Computed values

When platinum substituting for palladium (10-fold site) in ordered PdGe0.5Si0.5 (space group P4mm) (1/16 substitution) is calculated with AM05, the density of electronic states g(E) within roughly 0.4 eV on either side of the Fermi level is 0.278 states/eV per atom. When Pd substituting for Al in B2 NiAl (space group Pm-3m) (1 in 16) is calculated with MS2, the density of electronic states g(E) within roughly 0.4 eV on either side of the Fermi level is 0.455 states/eV per atom. When aluminum substituting for germanium (site 2 of 2) in La5Ge2Te (space group Fmmm) (1/8 substitution) is calculated with r²SCAN, the density of electronic states g(E) within roughly 0.4 eV on either side of the Fermi level is 1.061 states/eV per atom. We ran HSE on antimony substituting for bismuth in Mg4Ag5Bi (space group P4/mmm) (1/4 substitution) (remark: doubtful) and found that its density of electronic states g(E) within roughly 0.4 eV on either side of the Fermi level is 0.224 states/eV per atom. We ran r2SCAN+SOC on zirconium substituting for tin in Ba2SnBiO6 (space group Fm-3m) (1/4 substitution) and found that its density of electronic states g(E) within roughly 0.4 eV on either side of the Fermi level is 0.147 states/eV per atom. We ran LDA on CaRh2P2 (space group I4/mmm) and found that its density of electronic states g(E) within roughly 0.4 eV on either side of the Fermi level is 0.532 states/eV per atom. We ran HSE on hydrogen substituting for oxygen in Sc3SnO (space group Pm-3m) (1/8 substitution) and found that its density of electronic states g(E) within roughly 0.4 eV on either side of the Fermi level is 0.668 states/eV per atom. When a neutral hafnium-site vacancy (site 2 of 2) in Hf2Nb2TiC5 (space group R3m) (supercell size: 40 atoms) is calculated with HSE, the density of electronic states g(E) within roughly 0.4 eV on either side of the Fermi level is 0.179 states/eV per atom. We ran r²SCAN on EuRhSi3 (space group I4mm) and found that its density of electronic states g(E) within roughly 0.4 eV on either side of the Fermi level is 1.032 states/eV per atom, its spin polarisation in the vicinity of the Fermi level is 71.77 % and its largest on-site spin moment is 6.362 Bohr magnetons. When a neutral cobalt-site vacancy in CoPdNi6 (space group Cmmm) (supercell size: 32 atoms) is calculated with GGA-PBEsol, the density of electronic states g(E) within roughly 0.4 eV on either side of the Fermi level is 1.417 states/eV per atom, the spin polarisation in the vicinity of the Fermi level is -64.79 %, the net magnetic moment of the simulation cell (spin only) is 21.97 Bohr magnetons and the largest on-site spin moment is 1.875 Bohr magnetons. We ran BEEF-vdW on A15 V3Ge and found that its density of electronic states g(E) within roughly 0.4 eV on either side of the Fermi level is 1.302 states/eV per atom. We ran r²SCAN on a neutral Ti vacancy in TiNiSi (space group P-62m) (27-atom cell) (remark: doubtful: the average over energy may be far from the value at the Fermi level itself, and can even change the other way) and found that its density of electronic states g(E) within roughly 0.4 eV on either side of the Fermi level is 0.634 states/eV per atom. When neutral interstitial nitrogen in Ti4SnN2O (space group P-6m2) (supercell size: 32 atoms) is calculated with r2SCAN+SOC, the density of electronic states g(E) within roughly 0.4 eV on either side of the Fermi level is 0.464 states/eV per atom. We ran HSE on a neutral N interstitial in Pt3Cu (space group C2/m) (36-atom cell) and found that its density of electronic states g(E) within roughly 0.4 eV on either side of the Fermi level is 0.627 states/eV per atom. When NaBaTa2O6 (space group Cmmm) is calculated with r²SCAN, the density of electronic states g(E) within roughly 0.4 eV on either side of the Fermi level is 0.172 states/eV per atom. We ran LDA on a neutral magnesium-site vacancy in BaMg2AgIn (space group I4mm) (supercell size: 45 atoms) and found that its density of electronic states g(E) within roughly 0.4 eV on either side of the Fermi level is 0.686 states/eV per atom. When D03 Fe3Ge is calculated with TM, the density of electronic states g(E) within roughly 0.4 eV on either side of the Fermi level is 0.832 states/eV per atom, the spin polarisation in the vicinity of the Fermi level is -7.13 % and the largest on-site spin moment is 2.507 Bohr magnetons. In the lab, Fe3Ge (Pm-3m) shows an ordered moment of 2.2 μB (for Fe, by magnetisation measurements). We ran LDA on a neutral B-on-Ni antisite in Mg2Ni3B (space group R-3m) (24-atom cell) and found that its density of electronic states g(E) within roughly 0.4 eV on either side of the Fermi level is 0.420 states/eV per atom. When a neutral palladium-site vacancy in ScPdAuAg (space group I-4m2) (supercell size: 32 atoms) is calculated with HSE, the density of electronic states g(E) within roughly 0.4 eV on either side of the Fermi level is 0.361 states/eV per atom. We ran GGA-PBEsol on tin substituting for gallium in Sc3GaO (space group P63/mmc) (1/6 substitution) and found that its density of electronic states g(E) within roughly 0.4 eV on either side of the Fermi level is 0.799 states/eV per atom. When aluminum substituting for nickel (site 3 of 3) in Co3Ni5 (space group Cmmm) (1/20 substitution) is calculated with SOGGA, the density of electronic states g(E) within roughly 0.4 eV on either side of the Fermi level is 1.249 states/eV per atom, the spin polarisation in the vicinity of the Fermi level is -67.79 %, the net magnetic moment of the simulation cell (spin only) is 30.87 Bohr magnetons and the largest on-site spin moment is 1.676 Bohr magnetons. When NbSe2 (niobium diselenide) (space group P63/mmc) is calculated with r²SCAN (remark: doubtful: the cell's symmetry or starting geometry may have kept it from a lower structure), the density of electronic states g(E) within roughly 0.4 eV on either side of the Fermi level is 0.609 states/eV per atom. When a neutral iron-site vacancy (site 1 of 3) in Fe7Co (space group I4/mmm) (supercell size: 32 atoms) is calculated with GGA-PBEsol, the density of electronic states g(E) within roughly 0.4 eV on either side of the Fermi level is 0.915 states/eV per atom, the spin polarisation in the vicinity of the Fermi level is 16.64 %, the net magnetic moment of the simulation cell (spin only) is 69.03 Bohr magnetons and the largest on-site spin moment is 2.517 Bohr magnetons. We ran TM on indium substituting for aluminum (site 2 of 3) in MoAl5 (space group P6322) (1/30 substitution) and found that its density of electronic states g(E) within roughly 0.4 eV on either side of the Fermi level is 0.198 states/eV per atom. When a neutral O vacancy (site 1 of 2) in La2IrRhP2O2 (space group P-4m2) (32-atom cell) is calculated with optB88-vdW, the density of electronic states g(E) within roughly 0.4 eV on either side of the Fermi level is 0.525 states/eV per atom. We ran r²SCAN on a neutral Al vacancy (4-fold site) in Sr2Pt4CuAl3 (space group P-4m2) (30-atom cell) and found that its density of electronic states g(E) within roughly 0.4 eV on either side of the Fermi level is 0.384 states/eV per atom. When strontium substituting for lanthanum in Ca2LaAl9 (space group R-3m) (1/4 substitution) is calculated with vdW-DF3-opt2, the density of electronic states g(E) within roughly 0.4 eV on either side of the Fermi level is 0.442 states/eV per atom. When rhodium substituting for iridium (13-fold site) in Ir3Si (space group I4/mcm) (16.7% Rh-doped) is calculated with HSE, the density of electronic states g(E) within roughly 0.4 eV on either side of the Fermi level is 0.416 states/eV per atom. When Ru3Ga (space group P63/mmc) is calculated with HISS (remark: doubtful: the average over energy may be far from the value at the Fermi level itself, and can even change the other way), the density of electronic states g(E) within roughly 0.4 eV on either side of the Fermi level is 0.841 states/eV per atom. When Si substituting for Sn (next to 2 Ge and 2 Sn) in Sn2Ge3 (space group C2) (1 in 12) is calculated with r2SCAN+rVV10, the density of electronic states g(E) within roughly 0.4 eV on either side of the Fermi level is 0.034 states/eV per atom. When zinc substituting for copper (next to 2 Co, 6 Cu and 4 Ni) in CoNiCu2 (space group P2/m) (12.5% Zn-doped) is calculated with r²SCAN, the density of electronic states g(E) within roughly 0.4 eV on either side of the Fermi level is 0.610 states/eV per atom, the spin polarisation in the vicinity of the Fermi level is -48.58 %, the net magnetic moment of the simulation cell (spin only) is 9.161 Bohr magnetons and the largest on-site spin moment is 1.951 Bohr magnetons. We ran SOGGA11 on Sr2Cu3InSn4 (space group P-4m2) and found that its density of electronic states g(E) within roughly 0.4 eV on either side of the Fermi level is 0.330 states/eV per atom.